First-principles data

InZnMoF6 (#149), neutral interstitial Mo (Mo_i), 27-atom cell
functional: DD-RSH-CAM
theoretical widest DOS gap near the Fermi level EF: 4.084 eV
theoretical HOMO-LUMO energy gap ΔEHL: 4.084 eV
M_tot per cell: 13 μ_B
highest spin magnetic moment among all atomic sites: 2.507 μ_B

K2H6CoP2O8 (#12)
functional: HISS
theoretical widest DOS gap near the Fermi level EF: 6.438 eV
theoretical HOMO-LUMO energy gap ΔEHL: 6.438 eV
highest spin magnetic moment among all atomic sites: 2.743 μ_B

TaMnCa2O6 (#11), neutral Ta vacancy defect (Vac_Ta), 40-atom cell
functional: r²SCAN+rVV10
theoretical widest DOS gap near the Fermi level EF: 0.548 eV
theoretical HOMO-LUMO energy gap ΔEHL: 0.000 eV

YScIn2N4 (P21/m), La substituting for Y, 1 in 4
functional: hybrid DFT (HSE06)
theoretical widest DOS gap near the Fermi level EF: 2.010 eV
theoretical HOMO-LUMO energy gap ΔEHL: 2.010 eV

ordered CdS0.2Te0.8 (#119)
functional: hybrid DFT (HSE06)
theoretical widest DOS gap near the Fermi level EF: 1.420 eV
theoretical HOMO-LUMO energy gap ΔEHL: 1.420 eV

NbCl2I2 (#71)
functional: GW (G₀W₀@r²SCAN)
theoretical widest DOS gap near the Fermi level EF: 1.985 eV
theoretical HOMO-LUMO energy gap ΔEHL: 1.985 eV

rutile SnO2, Se on the O site (Se_O), 12.5% Se
functional: r²SCAN+D3(BJ)-ATM
theoretical widest DOS gap near the Fermi level EF: 0.204 eV
theoretical HOMO-LUMO energy gap ΔEHL: 0.204 eV
observed: undoped SnO2 (rutile, P42/mnm): band gap 3.5 eV

NiBa3O4 (#167), Si on the O site (Si_O) (next to 1 Ni), 12.5% Si
functional: DFT (r2SCAN)
theoretical widest DOS gap near the Fermi level EF: 0.332 eV
theoretical HOMO-LUMO energy gap ΔEHL: 0.332 eV

NaAuS2O8 (P21/c), neutral Na vacancy, 48-atom cell
functional: hybrid DFT (HSE06)
theoretical widest DOS gap near the Fermi level EF: 3.193 eV
theoretical HOMO-LUMO energy gap ΔEHL: 0.000 eV
M_tot per cell: 1 μ_B
highest spin magnetic moment among all atomic sites: 0.069 μ_B

Ga8N7P (#8), neutral N vacancy defect (Vac_N) (site 3 of 5), 32-atom cell
functional: DFT (r2SCAN)
theoretical widest DOS gap near the Fermi level EF: 0.508 eV
theoretical HOMO-LUMO energy gap ΔEHL: 0.000 eV

AlAgS2 (#156), Na on the Ag site (Na_Ag), 1 in 9
functional: hybrid DFT (HSE06)
theoretical widest DOS gap near the Fermi level EF: 2.870 eV
theoretical HOMO-LUMO energy gap ΔEHL: 2.870 eV
observed: undoped AlAgS2 (I-42d): band gap 3.13 eV (single crystal, room-temperature gap)

delafossite CuAlO2 (R-3m), Re substituting for Cu, 1 in 16
functional: DD-RSH-CAM
remark: doubtful
theoretical widest DOS gap near the Fermi level EF: 1.399 eV
theoretical HOMO-LUMO energy gap ΔEHL: 1.399 eV

Al3In4N7 (#119), Pb on the In site (Pb_In) (site 1 of 2), 25% Pb
functional: hybrid DFT (HSE06)
theoretical widest DOS gap near the Fermi level EF: 0.458 eV
theoretical HOMO-LUMO energy gap ΔEHL: 0.000 eV

Mg3N2 (#194), O on the N site (O_N) (6-fold site), 1 in 28
functional: hybrid DFT (HSE06)
theoretical widest DOS gap near the Fermi level EF: 2.192 eV
theoretical HOMO-LUMO energy gap ΔEHL: 0.000 eV
observed: undoped Mg3N2 (Ia-3): band gap 2.8 eV

V2MgO5 (#63), Cd on the vanadium site (Cd_V), 25% Cd
functional: rev-vdW-DF2+U+SOC
remark: doubtful: the moment doesn't fit the electron count, so bands are partly filled on this k-mesh
theoretical widest DOS gap near the Fermi level EF: 0.933 eV
theoretical HOMO-LUMO energy gap ΔEHL: 0.000 eV

MgHgZn2Te4 (P3m1)
functional: DD-PBE0
theoretical widest DOS gap near the Fermi level EF: 1.185 eV
theoretical HOMO-LUMO energy gap ΔEHL: 1.185 eV

CdZn5Se4Te2 (Cm)
functional: evGW0@r²SCAN
theoretical widest DOS gap near the Fermi level EF: 1.752 eV
theoretical HOMO-LUMO energy gap ΔEHL: 1.752 eV

Rb2As3 (#69), neutral As vacancy defect (Vac_As) (site 2 of 2), 30-atom cell
functional: hybrid DFT (HSE06)
remark: doubtful
theoretical widest DOS gap near the Fermi level EF: 0.356 eV

CuBiO2 (Immm), H substituting for O, 1 in 16
functional: PBEsol+D3(BJ)
theoretical widest DOS gap near the Fermi level EF: 0.846 eV
theoretical HOMO-LUMO energy gap ΔEHL: 0.000 eV

tetragonal scheelite VBiO4, Sb on the vanadium site (Sb_V), 1 in 4
functional: LMBJ
theoretical widest DOS gap near the Fermi level EF: 2.880 eV
theoretical HOMO-LUMO energy gap ΔEHL: 2.880 eV

chalcopyrite SnZnP2
functional: hybrid DFT (HSE06)
theoretical widest DOS gap near the Fermi level EF: 1.719 eV
theoretical HOMO-LUMO energy gap ΔEHL: 1.719 eV
observed: band gap 1.68 eV

Be2LiNaP2 (#164)
functional: hybrid DFT (HSE06)
theoretical widest DOS gap near the Fermi level EF: 2.253 eV
theoretical HOMO-LUMO energy gap ΔEHL: 2.253 eV

Cd5ZnS2Se4 (Cm), As substituting for Se (site 3 of 4), 1 in 12
functional: DFT (r2SCAN)
theoretical widest DOS gap near the Fermi level EF: 1.008 eV
theoretical HOMO-LUMO energy gap ΔEHL: 0.000 eV

hexagonal GaInO3 (#194), Y on the In site (Y_In), 1 in 6
functional: DD-RSH-CAM+SOC
theoretical widest DOS gap near the Fermi level EF: 4.853 eV
theoretical HOMO-LUMO energy gap ΔEHL: 4.853 eV
observed: undoped GaInO3 (β-Ga2O3 type, C2/m): band gap 3.3 eV (approximate)